crystal & space group & case & observed & functional & calculated band gap [eV] \\
\hline
half-Heusler hafnium nickel tin & F$\bar{4}$3m & - & band gap = 0.22 eV (half-Heusler, approximate, undoped) & GW (G0W0 from PBE) & 0.98 \\
K$_2$Pt & Fm$\bar{3}$m & - & - & GW (G0W0 from PBE) & 2.46 \\
delafossite CuAlO2 & R-3m & -3% biaxial strain in the (0001) plane & - & WC & 1.93 \\
CuRhO$_2$ & C2/m & - & CuRhO2 (3-layer polytype, R-3m): band gap = 1.9 eV (powder, absorption edge in diffuse reflectance) & mBJ & 1.20 \\
In$_2$GaN$_3$ & I4/mmm & - & - & DFT (LDA) & 0.26 \\
3C-silicon carbide & F$\bar{4}$3m & pressure: 6 GPa & SiC (3C, F-43m) at ambient pressure: band gap = 2.39 eV (298 K) & HSE06@PBE & 2.26 \\
CaAl2Si2-type BaMg$_2$As$_2$ & P$\bar{3}$m1 & - & - & HSE06@PBE & 1.70 \\
NbRu$_2$Al & Fm$\bar{3}$m & pressure: 6 GPa & - & DFT-PBEsol & 0.00 \\
Cr3Si-type Mo$_3$Al & - & fixed Mo$_3$Si cell & unstrained Mo3Al (A15, Pm-3n): band gap = 0 eV (a metal, no gap) & DFT-PBE & 0.00 \\
TiSiC2 & P-4m2 & - & - & PBEsol0 & 2.26 \\
RbScS$_2$ & R$\bar{3}$m & - & - & DFT-PBE & 1.71 \\
zinc-blende boron phosphide & F$\bar{4}$3m & under +2.25% shear between [110] and [001] & unstrained BP (F-43m): band gap = 2.1 eV (indirect) & revPBE & 1.11 \\